Simulation summary

Q: What does r2SCAN+rVV10 give for YCuS2 [Pnma]?
A: The static dielectric constant is 14.1.

Task: estimate the rev-vdW-DF2 result for Bi₂GeTe₄ [R3m, no. 160].
Answer: calculated smallest valence-to-conduction band separation at the same k-point 0.40 eV
In experiments on Bi2GeTe4 (R-3m), the band gap is 0.2 eV.

Q: What does HSE give for TaAg₂RbSe₄ [Ama2, no. 40]?
A: The calculated band gap is 2.53 eV.

Task: estimate the HSE06 with spin-orbit coupling result for WSeBr₄ [Cm, no. 8].
Answer: conduction-band-edge spin splitting calculated with HSE06 21 meV, bandgap calculated using HSE06 with SOC 1.20 eV, HSE06 spin-splitting energy ΔE at the VBM 18 meV, difference between the minimum direct gap and the fundamental gap (HSE06+SOC) 0.12 eV and valley splitting Δv of the valence band edge at the HSE06 level 18 meV

Q: What does GGA-PBEsol give for La₄Sb₃ [I4/mmm, no. 139]?
A: The net spin moment is 0.00 μB per atom.

Q: What does r²SCAN give for PdAs [P6₃/mmc, no. 194]?
A: The atomic volume is 17.4 Å3/atom.

Q: What does HSE give for matlockite-type barium bromide fluoride [P4/nmm, no. 129]?
A: The calculated smallest valence-to-conduction band separation at the same k-point is 6.09 eV.
In experiments on BaBrF (P4/nmm), the optical gap is 7.6 eV (excitation spectrum threshold).

Q: What does r2SCAN+rVV10 give for AgScS₂O₈ [C2/m, no. 12]?
A: The atomic volume is 13.1 Å3/atom.

Task: estimate the GGA-PBEsol result for TiRuTe [F-43m].
Answer: static dielectric constant 31.1

Q: What does HSE give for KSbF₄ [P4/nmm, no. 129]?
A: The calculated smallest valence-to-conduction band separation at the same k-point is 1.45 eV.

Q: What does HSE give for tripotassium orthovanadate (K₃VO₄) [I4̄2m, no. 121]?
A: The calculated smallest valence-to-conduction band separation at the same k-point is 5.26 eV.

Q: What does r2SCAN+rVV10 give for Cd₂CaSb₂ [P3̄m1, no. 164] (temperature: 300)?
A: The κL along the highest-κ direction at 300 K (r2SCAN, BTE) is 2.38 W/m·K, the smallest principal value of the lattice thermal conductivity tensor at 300 K from the Boltzmann transport equation with r²SCAN is 1.80 W/m·K, the κL anisotropy (max/min) at 300 K from the r²SCAN phonon BTE is 1.32, the directionally averaged lattice thermal conductivity κl at 300 K for a monoisotopic composition (Peierls–Boltzmann equation, r2SCAN) is 2.20 W/m·K, the average frequency-normalised phonon linewidth at 300 K (Boltzmann transport, r2SCAN) is 3.7 % and the phonon MFP at 50% of cumulative κL at 300 K from the Boltzmann transport equation with r2SCAN is 38.5 nm.

Task: estimate the GGA-PBEsol result for PtMgSi [F4̄3m, no. 216] (wavelength: 633, thickness: 10).
Answer: smallest eigenvalue of the plasma frequency tensor 7.47 eV, middle principal plasma frequency normalised by the highest 1, spectral reflectance at 633 nm 84 %, LSPR quality factor −ε′/ε″ (λ = 633 nm) 2.94, L* 89 and CIELAB a* -4

Task: estimate the r²SCAN result for Ce2N2Te [P-3m1].
Answer: atomic volume 20.4 Å3/atom

Task: estimate the HSE result for Zn₆SiO₈ [P4̄2m, no. 111].
Answer: calculated smallest valence-to-conduction band separation at the same k-point 3.35 eV, crystal density 5.02 g/cc and E_compound − E_competing phases 37 meV per atom

Task: estimate the PBEsol, Reuss's bound at 300 K result for AgNaTe [P4/nmm, no. 129].
Answer: PBEsol-calculated K_Reuss at 300 K 28.2 GPa

Q: What does r²SCAN give for Li3ScP2 [P-3m1]?
A: The net spin moment is 0.00 μB per atom.

Task: estimate the r²SCAN result for Ca₃TeBr₄ [P3̄m1, no. 164] (temperature: 300, carriers: holes, doping: 19).
Answer: AMSET-calculated p-type mobility at 300 K along the axis with the second-highest mobility 23 cm2/V·s, POP share of the total hole scattering rate at 300 K (pure crystal) 89 %, hole deformation potential Ξh 2.0 eV and high-frequency dielectric constant ε∞ used in the AMSET calculation 3.6

Q: What does r²SCAN give for BaSbO₂Cl [Cmcm, no. 63]?
A: The electron density-of-states effective mass is 1.61 m_e, the effective electron mass mn* in the direction of lowest mass is 0.53 m_e, the heaviest principal electron mass is 2.14 m_e, the splitting between the lowest and next conduction bands at the conduction band minimum is 1.17 eV, the hole density-of-states effective mass is 6.00 m_e and the mh* along the lightest direction is 1.96 m_e.

Q: What does r2SCAN+rVV10, at 0 K, by one route give for Ge₂P₂S₆ [Pc, no. 7]?
A: The Psp is 45.6 μC/cm².

Task: estimate the r²SCAN result for TaTh₂ScO₈ [P2, no. 3].
Answer: atomic volume 13.3 Å3/atom

Q: What does r²SCAN give for Rh₄Ru₂Zr₃B₆ [P1, no. 1]?
A: The Fermi velocity (RMS average) is 1.48 10⁵ m/s.

Task: estimate the r²SCAN result for bismuth orthotantalate (BiTaO₄) [Pnna, no. 52].
Answer: pressure coefficient of the highest zone-center phonon frequency 4.56 cm⁻¹ per GPa, −∂ln ω/∂ln V of the highest-frequency phonon at Γ 0.53, pressure derivative of the highest Raman-active phonon frequency 4.56 cm⁻¹ per GPa, γ_min for Γ-point modes with ω > 50 cm⁻¹ -3.39, bulk modulus K under hydrostatic loading 105 GPa and highest zone-centre vibrational wavenumber excluding the longitudinal-optical (LO) shift 902 cm^-1

Q: What does r²SCAN give for MgSb2O4 [P42/mbc]?
A: The net spin moment is 0.00 μB per atom.

Q: What does r²SCAN give for SnSr₃S₄ [Pm3̄m, no. 221]?
A: The net spin moment is 0.00 μB per atom.

Task: estimate the r2SCAN+rVV10 result for silicon(IV) selenide (SiSe₂) [I4̄2d, no. 122].
Answer: calculated band gap 2.74 eV
In the lab, SiSe2 (phase not stated) shows a band gap of 2.4 eV.

Task: estimate the GW (G₀W₀@r2SCAN) result for KB₅C [P4/nmm, no. 129].
Answer: calculated band gap 2.12 eV

Task: estimate the r²SCAN result for K₂BeC₂O₆ [C2, no. 5].
Answer: crystal density 2.24 g/cc, E_compound − E_competing phases 5 meV per atom and atomisation energy per atom 5.44 eV/atom

Q: What does HSE give for InCaBr₃ [Cmcm, no. 63]?
A: The calculated smallest valence-to-conduction band separation at the same k-point is 4.03 eV.

Q: What does r²SCAN give for Li₃RbS₂ [C2/m, no. 12]?
A: The net spin moment is 0.00 μB per atom.

Task: estimate the r2SCAN+rVV10 result for chalcopyrite lithium indium ditelluride [I4̄2d, no. 122].
Answer: formation energy per atom -0.75 eV/atom

Task: estimate the r²SCAN result for Zr₂HfEuN₄ [R3m, no. 160].
Answer: shear modulus of elasticity 146.3 GPa and tensile modulus 357 GPa